Compound  Space group  Case  Functional  Calculated band gap [eV]  experimental value
WMoS4  Cm  -  HSE  1.4  WMoS4 (alloy, P63/mmc): band gap = 1.4 eV (photoluminescence at ambient conditions)
Pb5SeTe4(11-20)  R-3m  film 9.0 angstroms in thickness  HSEsol  1.3  -
K2Pb2Si2O7(10-10)  P-3  film 5.0 angstroms in thickness  HSE06+D3(BJ)  4.3  -
zinc-blende ZnSe  F-43m  (110) surface, 8.0 Å film  HSE  3.0  ZnSe (F-43m): band gap = 2.7 eV (p-type)
BaSrZnTeO6  F-43m  -  revPBE  1.3  -
diiron silicide (Fe2Si)  I4/mmm  (001) surface, film 17.6 angstroms in thickness  DFT-LDA  0.0  -
Cu3Au-type LiAu3(111)  -  film 9.2 angstroms in thickness  revPBE  0.0  -
YMnAl  -  (100) surface slab, slab thickness of about 10 Å, surface indexed in the ordered cell  GGA-PBE  0.0  -